- CuRuO4 [Cmmm]: HSE volume 10 Å³/atom
- calcium zinc oxide Ca3ZnO [Pm-3m, No. 221]: r²SCAN magnetic moment per atom 0.0 μB per atom
- monoclinic ZrO2 [P21/c], (11-1) surface: r²SCAN valence band maximum below the vacuum level 6.8 eV
- Fe2Co3Ga [P-3m1], (0001) surface: r²SCAN surface energy σ 2.6 J m⁻²
- intermetallic Au2RhIn [P4/mmm, No. 123], (113) facet: r²SCAN (remark: perhaps lowered by a distortion) surface energy σ 1.1 J m⁻²
- Mg3TeO6 [R-3]: derived from diffusion Monte Carlo on cohesion (with LDA's fixed nodes) and from the RPA on formation and cohesion (on r2SCAN's orbitals) RPA underestimation of the cohesive energy 0.06 eV per atom
- titanium tin oxide TiSn2O6 [P4_2/mnm, No. 136], (100) facet: r²SCAN surface energy σ 1.2 J m⁻²
- yttrium zirconium nitride Y5ZrN6 [C2/m, No. 12]: r²SCAN E_f -2.0 eV per atom
- barium beryllium nitride BaBe2N2 [I4/mcm, No. 140]: r²SCAN volume 13 Å³/atom
- iron gallium germanide Fe3GaGe2 [P6/mmm, No. 191]: r²SCAN K0 127 GPa
- VSn2 [Fddd]: r²SCAN largest atomic magnetic moment 1.93 μB, magnetisation μ0M 0.00 T, magnitude of the spin polarization at the Fermi level 0.00 %, min(E_non-FM) − EFM -74 meV per magnetic atom
- magnesium iridium silicide Mg2Ir12Si7 [P-6, No. 174]: PBEsol+DMFT at 600 K with a fixed double counting minimum of the magnetic-ion character at the VBM and at the CBM (DMFT, 0 if gapless or if the gap is set by a wide band) 0.00 %
- BeAlSiO4(OH) [P21/c]: r2SCAN+rVV10 E_f -2.8 eV per atom [expt.: formation enthalpy -2533 kJ/mol (euclase, 298 K)]
- InAsTe [Pnma, No. 62], (001) facet: r2SCAN+rVV10 valence band maximum below the vacuum level 5.3 eV
- Mg4TeSe2S [P-4m2, No. 115], (201) facet: r²SCAN surface energy σ 0.6 J m⁻²
- GaAl(PO4)2 [C2], (110) surface: r²SCAN surface energy σ 1.2 J m⁻²
- zircon-type YAsO4 [I41/amd]: r²SCAN volume 13 Å³/atom [expt.: volume 12.40 Å³/atom (diffraction)]
- aluminum vanadium oxide AlVO3 [R3c, No. 161], start: HSE06: spin-polarised G₀W₀@HSE06 (with r2SCAN+U's spin-orbit coupling added) Eg (HSE06+G0W0+SOC) 3.61 eV, conduction band edge spin splitting (HSE06+G0W0 with SOC) 0.98 eV, onset of unoccupied d states measured from EC (G0W0+SOC, HSE06 starting point) 0.00 eV
- scandium telluride Sc3Te [Cmcm, No. 63]: r²SCAN E_f -0.7 eV per atom
- SmVSb3 [Pbcm]: r²SCAN (remark: 4f moments left out) largest atomic magnetic moment 2.04 μB, magnetisation μ0M 0.00 T, magnitude of the spin polarization at the Fermi level 0.00 %, min(E_non-FM) − EFM -92 meV per magnetic atom
- BaAl2Sb2O7 [R32]: r²SCAN theoretical band-gap energy 3.8 eV
- C17H17O2N [P-1, No. 2]: r2SCAN+D4 shear modulus 3 GPa, modulus of elasticity 8 GPa
- Fe2Co3Al [Cmmm]: r²SCAN volume 11 Å³/atom
- ZnSnSbP [Cc, No. 9]: r2SCAN+rVV10 density 5.31 g cm⁻³, energy above the lowest-energy combination of other phases 24 meV atom⁻¹, atomization energy per atom 3.02 eV per atom